DFT results

According to PBEsol, the Co-Ni-Cu compound CoNiCu (P3m1, No. 156) has an electronic DOS in a window of about ±0.2 eV centered on the Fermi energy of 1.117 states/eV per atom, an average electron speed at the Fermi level of 2.954 10⁵ m/s, a spin polarization ratio near the Fermi energy of -68.20 % and a largest local magnetic moment (spin contribution) of 1.629 Bohr magnetons.

According to TPSS, iron palladium (P63/mmc, No. 194) (+2% isotropic strain within the (0001) plane) has an electronic DOS in a window of about ±0.2 eV centered on the Fermi energy of 0.841 states/eV per atom, an average electron speed at the Fermi level of 3.458 10⁵ m/s, a spin polarization ratio near the Fermi energy of -65.99 % and a largest local magnetic moment (spin contribution) of 2.930 Bohr magnetons. Measurements on unstrained FePd (CuAuI type, P4/mmm) find an ordered moment of 2.85 μB (for Fe).

At the PBEsol level, a 2D form of zirconium(IV) selenide shows a mean in-plane stiffness (2D Young's modulus) of 64.71 N/m.

At the MACE-MPA-0 (machine-learned potential) level, the Ni-Pt compound NiPt (R-3m, No. 166) (uniaxial strain ε = -1.2% along [0001]) shows a mean atomic volume of 13.5 Å³ per atom.

According to PBE, tungsten monophosphide (P63mc, No. 186) has a mean atomic volume of 16.4 Å³ per atom. In experiments on WP (Pnma), the volume is 14.39 Å³/atom (diffraction).

At the rev-vdW-DF2 level, TaSi3C2Ge2 (P3m1) shows a mean atomic volume of 14.9 Å³ per atom.

At the PBEsol level, the Cu-In compound CuIn4 (C2/m, No. 12) (pressurized to 6 GPa) shows an electronic DOS in a window of about ±0.2 eV centered on the Fermi energy of 0.406 states/eV per atom.

According to PBEsol, the titanium aluminum carbide Ti2Al3C4 (P63/mmc, No. 194) has an electronic DOS in a window of about ±0.4 eV centered on the Fermi energy of 0.164 states/eV per atom.

At the r2SCAN+rVV10 level, a 2D form of Nb2Mo2S5Se3 (isotropic in-plane strain of +2%) shows a work function of 6.02 eV.

According to rev-vdW-DF2, SiGe (R-3m, No. 166) has an electronic DOS in a window of about ±0.2 eV centered on the Fermi energy of 0.455 states/eV per atom and an average electron speed at the Fermi level of 11.04 10⁵ m/s.

At the MACE-MPA-0 (machine-learned potential) level, FeCo6Pt7 (P4/mmm) (-1% biaxial strain in the (001) plane) shows an energy relative to the unstrained structure of 2.795 meV/atom and a mean in-plane stress (negative in compression) of -3.417 GPa.

According to LDA, BiSbSTe2 (R3m, No. 160) (+1% isotropic strain within the (0001) plane) has a calculated VBM–CBM gap of 0.41 eV.

At the GW (G0W0 from PBE) level, the potassium lithium gold sulfide KLiAu2S2 (Amm2, No. 38) (+1.6% biaxial (001) strain at constant perpendicular cell length) shows a calculated VBM–CBM gap of 2.91 eV.

According to optB88-vdW, the strontium palladium gold germanide Sr2PdAu3Ge4 (C222, No. 21) has a calculated VBM–CBM gap of 0.00 eV.

At the LDA level, K2NiAs2 (Cmcm) (-1.2% biaxial strain in the (100) plane) shows an a-axis lattice constant of 6.480 angstrom, a length of lattice vector b of 13.36 angstrom, a length of lattice vector c of 5.547 angstrom, a volumetric mass density of 3.965 g/cm^3, a mean NN distance of 2.669 angstrom and a minimum first-shell coordination distance d_min of K of 3.097 angstrom. In the lab, K2NiAs2 (Cmcm) shows a = 6.606, b = 13.867, c = 5.745 Å (diffraction, on the paper's own axes).

At the SevenNet-l3i5 (machine-learned potential) level, the cadmium zinc tin oxide CdZnSn2O6 (R3, No. 146) shows a mean atomic volume of 12.7 Å³ per atom.

According to GLLB-SC, Zr3SiO8 (P-43m, No. 215) (under uniaxial strain of +3.6% in the [110] direction, other dimensions fixed) has an electron effective mass m* of 2.60 m_e.

According to PET-OMat-S (machine-learned potential), NbCo2 (Fd-3m) has an enthalpy of formation of -0.15 eV per atom. When it is measured, the formation enthalpy is -0.198 eV/atom (298 K).

According to PBE, rock-salt CdTe (Fm-3m) has a mean atomic volume of 28.5 Å³ per atom. As measured, CdTe (F-43m) has a volume of 34.01 Å³/atom (diffraction).

According to PET-OMat-S (machine-learned potential), argutite (germanium(IV) oxide) (+0.75% isotropic strain within the (001) plane) has a mean atomic volume of 9.9 Å³ per atom. Experimentally, unstrained GeO2 (P42/mnm) has a volume of 9.26 Å³/atom (diffraction).

According to HSE06@PBE, SiGeP2O (P21, No. 4) has a calculated VBM–CBM gap of 1.99 eV.

At the PBE+D3(BJ) level, ε-indium(II) selenide shows a mean atomic volume of 29.3 Å³ per atom.

At the MACE-MPA-0 (machine-learned potential) level, the vanadium niobium carbide VNbC2 (P-6m2, No. 187) (remark: without LO-TO splitting) shows an ω_max(Γ) of 565 cm^-1.

According to SevenNet-l3i5 (machine-learned potential), the hafnium niobium oxide HfNbO4 (I41md, No. 109) has an elastic stiffness c44 of 56.46 GPa, a Hill-averaged Poisson ratio of 0.353, a polycrystalline longitudinal sound velocity of 6.426 km/s, a v_t (polycrystal) of 3.060 km/s and a θ_D from elastic constants of 440.8 K.